Within r²SCAN, NbRh3 (P63/mmc) is found to have a V/N of 14 Å³/atom. In the lab, NbRh3 (Pm-3m) shows a volume of 14.43 Å³/atom (diffraction).

GaCoB (Cmcm) was studied in r²SCAN, where its V/N equals 10 Å³/atom.

Within r²SCAN, AcB6 (Pm-3m) is found to have a V/N of 11 Å³/atom.

Within HSE, alumotantite (aluminium tantalate) is found to have a V/N of 10 Å³/atom. When it is measured, the volume is 10.06 Å³/atom (diffraction).

Within r²SCAN+rVV10, VLi2F6 (C2/m) is found to have a V/N of 10 Å³/atom.

Within r²SCAN, HgPd3 (Cmmm) is found to have a V/N of 16 Å³/atom.

Within r²SCAN, AlMg3Cu8GdSi3Te4Se12 (Pm) is found to have a V/N of 24 Å³/atom.

TlLa8Ga3N12 (P-1) was studied in r²SCAN+rVV10, where its V/N equals 16 Å³/atom.

Within r²SCAN+rVV10, SrCO3·H2O (Cmcm) is found to have a V/N of 12 Å³/atom.

Within r²SCAN+rVV10, wurtzite GeSi is found to have a V/N of 21 Å³/atom.

Within r²SCAN+rVV10, CuPt-ordered InGaAs2 (R3m) is found to have a V/N of 25 Å³/atom.

Within r²SCAN, thallium niobate (TlNbO3) (R3m) is found to have a V/N of 14 Å³/atom.

WMg3N4 (P2/c) was studied in HSE, where its V/N equals 10 Å³/atom.

Within r²SCAN, β-CsBiS2 (P21/c) is found to have a V/N of 35 Å³/atom.

chalcopyrite Ga2AsP was studied in r²SCAN, where its V/N equals 21 Å³/atom.

Rh3Re2W (Pmma) was studied in r²SCAN, where its V/N equals 14 Å³/atom.

Within r²SCAN+rVV10, InLa2H2 (I4/mmm) is found to have a V/N of 21 Å³/atom.

Sn3La5Se (P6_3/mcm) was studied in LDA, where its V/N equals 30 Å³/atom.

Within r²SCAN+rVV10, Mg10Sb2Te7 (C2) is found to have a V/N of 32 Å³/atom.

InLi5O4 (Pmmn) was studied in HSE, where its V/N equals 11 Å³/atom.

Within r²SCAN, Zn13AlO14 (P3) is found to have a V/N of 12 Å³/atom.

Within r²SCAN, Na2N2O5 (C2) is found to have a V/N of 12 Å³/atom.

Within r²SCAN, V2CuAg5O8 (P1) is found to have a V/N of 14 Å³/atom.

ZnPb2Ba2O7 (P-42_1m) was studied in r²SCAN, where its V/N equals 19 Å³/atom.